CaCuO2 (space group Cmmm)
functional: SevenNet-l3i5 (machine-learned potential)
V/N: 12.1 Å3/atom

Ag5Cu3 (space group No. 38)
functional: EAM (force field)
V/N: 15.5 Å3/atom

manganese diphosphide (MnP2) (space group No. 191)
functional: optB88-vdW
remark: not the ground state; doubtful: this method may have relaxed the cell to another structure than the given one
V/N: 14.7 Å3/atom

Ni5Ag3In4 (space group P3m1), +3% uniaxial strain along [11-20]
functional: r2SCAN
V/N: 15.5 Å3/atom

SrCaMgAl7 (space group No. 115), at 4 GPa
functional: PBEsol
V/N: 20.5 Å3/atom

TiAu4Zn3 (space group No. 123)
functional: PBEsol
V/N: 15.7 Å3/atom

Cd2Ge3O8 (space group No. 12), -2.4% strain applied along the [100] axis
functional: CHGNet 0.3.0 (machine-learned potential)
V/N: 11.8 Å3/atom

Co8Fe4AlSi3 (space group Pm-3m)
functional: r2SCAN-L
V/N: 11.1 Å3/atom

TiPt8 (space group No. 139), -2% strain applied along the [110] axis
functional: r2SCAN
V/N: 15.1 Å3/atom
experiment: unstrained TiPt8 (I4/mmm): volume = 14.96 Å³/atom (diffraction)

rock-salt germanium monosulfide
functional: PET-OMat-S (machine-learned potential)
V/N: 20.1 Å3/atom
experiment: GeS (Pnma): volume = 20.54 Å³/atom (diffraction)

Sr2NiF6 (space group No. 64)
functional: PBEsol
V/N: 14.7 Å3/atom

C5H4I2OS2 (space group No. 15)
functional: HSE06+D3(BJ)
V/N: 15.8 Å3/atom

SnGeO4 (space group No. 82)
functional: r2SCAN
V/N: 18.9 Å3/atom

MnRuRhGa (space group No. 160), at 6 GPa
functional: PBEsol
V/N: 12.8 Å3/atom

SeOCl2 (space group No. 11), at 2 GPa
functional: r2SCAN+D3(BJ)
V/N: 21.6 Å3/atom

C5H4Br2OS2 (space group C2/c), at 1 GPa
functional: rVV10
V/N: 13.9 Å3/atom
experiment: C5H4Br2OS2 (C2/c) at ambient pressure: volume = 15.00 Å³/atom (100 K, diffraction)